DFT results

SOGGA run on CuAlSe2 (P42/m), +2.25% biaxial strain in the (001) plane, other dimensions held finished: computed bandgap energy = 2.11 eV; vs experiment: unstrained CuAlSe2 (I-42d): band gap = 2.67 eV (direct)
r²SCAN0 run on NaAu₃ZrTe₄ (P4̄3m) finished: computed bandgap energy = 2.11 eV
BEEF-vdW run on 1T-PdS₂, lattice fixed to that of PdSe₂ (remark: without LO-TO splitting) finished: highest phonon wavenumber at q = 0 (without LO–TO splitting) = 287 1/cm; vs experiment: PdS2 (Pbca): highest zone-centre phonon = 482 cm⁻¹ (film, 10 nm, polarized Raman)
LDA run on B1 MgSe, ε_[111] = -4.5%, uniaxial finished: static dielectric constant κ = 15.9
r²SCAN run on Sr₂VWO₆ (Fm3̄m) (remark: not the ground state; doubtful) finished: ΔEf = -2.91 eV per atom
HSE06 run on SrIrFeB2 (I-4m2) (remark: doubtful) finished: average volume per atom = 15.8 A^3/atom
LDA run on GeSiO₃ (R3̄) (remark: doubtful: it relaxed to a cell whose proportions differ from the given one's by over 8%) finished: lowest zone-centre optic mode frequency (negative when imaginary) = 152.6 1/cm
GGA-PBEsol run on SrOs₂O₆ (P3̄1m), +1% equibiaxial strain in (0001) finished: total energy per atom referenced to zero strain = 2.393 meV atom⁻¹, mean in-plane stress (negative in compression) = 2.785 GPa